First-principles data

[HSE06 hybrid DFT] TaTiSi4 [P2/c], 2/2 superlattice: calculated energy gap = 0.00 eV
[HSE06 hybrid DFT] Nb2Pd3Pt3 [Pmmm], 1/1 superlattice: calculated energy gap = 0.00 eV
[HSE06 hybrid DFT] antiperovskite Sr3SnO: calculated energy gap = 0.22 eV
[HISS] ZnSnGePBi [P1] (remark: doubtful): calculated energy gap = 0.30 eV
[HSE06 hybrid DFT] L12 Pt3Pb [Pm-3m]: calculated energy gap = 0.00 eV
[r2SCAN meta-GGA] HfTaMn2 [P4/mmm]: calculated energy gap = 0.00 eV
[EV93] ordered AlSb0.5As0.5 [Cmmm], 3/3 superlattice: calculated energy gap = 1.24 eV
[HSE06 hybrid DFT] tetragonal yttrium orthoniobate [I41/a]: calculated energy gap = 5.45 eV; vs experimental value: YNbO4 (monoclinic fergusonite, C2/c): band gap = 4.56 eV (powder, 300 K, diffuse reflectance)
[revPBE0] LiSeAsS [Pm]: calculated energy gap = 1.03 eV
[r2SCAN meta-GGA] Hf2Fe2Ir2AlGa [P-4m2], 2 + 2 superlattice: calculated energy gap = 0.29 eV
[M06] InAlSe3 [R3m]: calculated energy gap = 2.49 eV
[HLE17] stannite copper cadmium germanium selenide: calculated energy gap = 0.53 eV; vs experimental value: band gap = 1.29 eV (300 K)